hexagonal Mo4AlRuN2 in P-6m2, no. 187, (1,1) superlattice
functional: r²SCAN
volume: 12.6 Å³/atom

orthorhombic Cd2HgSe2Te in Imm2, no. 44
functional: PBEsol+D3
volume: 28.9 Å³/atom

orthorhombic Rb2Pt3Se2S2 in Cmmm, no. 65, (2,2) superlattice
functional: PBEsol
volume: 25.8 Å³/atom

orthorhombic HfZrCdC in Amm2, no. 38, (1,1) superlattice
functional: PBEsol
volume: 16.9 Å³/atom

AlB2-type LuB2 in P6/mmm, no. 191
functional: HSE12s
volume: 11.2 Å³/atom
experiment: volume 11.26 Å³/atom (diffraction)

tetragonal Zr4CoIr in I422, no. 97
functional: PET-OMat-S (machine-learned potential)
volume: 19.5 Å³/atom

orthorhombic Hf2Al in Cmcm, no. 63
functional: PBEsol
volume: 19.5 Å³/atom

rock-salt CdTe
functional: optB88-vdW
volume: 29.1 Å³/atom
experiment: CdTe (F-43m): volume 34.01 Å³/atom (diffraction)

tetragonal PtAlIn in P4/nmm, no. 129, (1,1) superlattice
functional: PBEsol
volume: 19.2 Å³/atom

monoclinic FeReAu2Ga4 in P2/m, no. 10, (2,2) superlattice
functional: PBEsol
volume: 15.2 Å³/atom

trigonal BaPb2 in P-3m1, no. 164
functional: HSE12s
volume: 37.8 Å³/atom

MoPt2-type VPt2 in Immm, no. 71
functional: vdW-DF3-opt2
volume: 14.4 Å³/atom
experiment: volume 14.39 Å³/atom (diffraction)

GeIBr in P3m1, 3 + 3 superlattice
functional: rev-vdW-DF2
volume: 32.6 Å³/atom

LaYCd6 in P4/mmm, 3 + 3 superlattice
functional: HSE06
volume: 24.1 Å³/atom

trigonal TiVN2 in P-3m1, no. 164, (3,3) superlattice
functional: r²SCAN
volume: 9.1 Å³/atom

rhombohedral Ti2Zn3Rh3 in R-3m, no. 166, (2,2) superlattice
functional: PET-OMat-S (machine-learned potential)
volume: 14.6 Å³/atom

orthorhombic BaTiO3
functional: PBEsol
volume: 12.7 Å³/atom
experiment: volume 12.87 Å³/atom (diffraction)

monoclinic ordered PbSi2.5Ge2.5 in Pm, no. 6, (1,1) superlattice
functional: PBEsol
volume: 24.0 Å³/atom

hexagonal Sr2AgPdAu8 in P-6m2, no. 187, (2,2) superlattice
functional: PBEsol
volume: 20.3 Å³/atom

orthorhombic AgGa3AsPSe2 in Pmm2, no. 25, (1,1) superlattice
functional: PBEsol
volume: 22.8 Å³/atom

chalcopyrite CuBSe2
functional: LDA
volume: 16.1 Å³/atom

hexagonal V2CoNiSi2 in P-6m2, no. 187, (1,1) superlattice
functional: PBEsol
volume: 11.6 Å³/atom

triclinic Ag2AlFeCl6I2 in P1, no. 1, (1,1) superlattice
functional: PBEsol
volume: 30.6 Å³/atom

tetragonal Co3Pt in P4/mmm, no. 123
functional: EAM (force field)
volume: 12.0 Å³/atom

Nb3Ti2Mo2 in R-3m
functional: r²SCAN
volume: 16.9 Å³/atom

cubic NaSrSb in F-43m, no. 216
functional: r²SCAN
volume: 37.2 Å³/atom

monoclinic CsRbHfF4Br2 in Cm, no. 8, (1,1) superlattice
functional: r²SCAN
volume: 26.7 Å³/atom

orthorhombic Nb3Si in Pmmn, no. 59
functional: MS-PBEl
volume: 16.7 Å³/atom
experiment: Nb3Si (Pm-3m): volume 18.79 Å³/atom (diffraction)

Ti8CoIr in P4/m, 1 + 1 superlattice
functional: MACE-MPA-0 (machine-learned potential)
volume: 15.7 Å³/atom

hexagonal Sc2ZrO in P63/mmc, no. 194
functional: SevenNet-l3i5 (machine-learned potential)
remark: doubtful: it relaxed to a cell whose proportions differ from the given one's by over 8%
volume: 16.0 Å³/atom

MnPd4Ni3 in I4/mmm
functional: PET-OMat-S (machine-learned potential)
volume: 13.6 Å³/atom

trigonal Ca2VO3 in P-3m1, no. 164
functional: r²SCAN
remark: not the ground state
volume: 12.3 Å³/atom